First-principles data

BEEF-vdW run on PtS4Se2V2 (space group C2/m), using the PtNb2S4Se2 cell parameters finished: density of states within about 0.2 eV of the Fermi energy = 0.224 states/eV per atom
DFT (PBEsol) run on TiCuAu (space group I4mm) finished: ΔH_f = -0.33 eV/atom
HSE06 hybrid DFT run on monoclinic HfO2 (space group P2_1/c), +1.12% shear, axes [001] and [010] finished: calculated minimum direct energy gap = 5.701 eV [experiment: unstrained HfO2 (monoclinic, P21/c): smallest direct gap 5.61 eV (powder, 300 K, diffuse reflectance)]
DFT-LDA run on LiMgO4V (space group Cmcm) finished: calculated band gap = 3.31 eV [experiment: band gap 3.43 eV (powder, UV-Vis diffuse reflectance)]
r2SCAN meta-GGA run on AlMo2Ru3 (space group Cmmm) finished: calculated density = 10.19 g/cm³, average nearest-neighbour interatomic distance = 2.578 Å, unit-cell parameter a = 4.289 Å, b-axis lattice constant = 13.31 Å, lattice parameter c = 2.981 Å, mean bond length between the Mo site and its 14 nearest neighbours = 2.832 Å
sX-LDA run on BrI7O2Te2 (space group P1) finished: calculated minimum direct energy gap = 2.079 eV
HSEsol run on GaNi4Ti (space group Cmmm) finished: density of states within about 0.2 eV of the Fermi energy = 0.539 states/eV per atom
DFT (PBEsol) run on H6NaOsY (space group F-43m), under 8 GPa pressure finished: min. optical phonon freq. at Γ (imag. as negative) = 186.2 cm^-1, ε_∞ (isotropic average) = 5.626, long-wavelength index of refraction (isotropic average) = 2.372, optical anisotropy Δn (n_e − n_o) = 0.000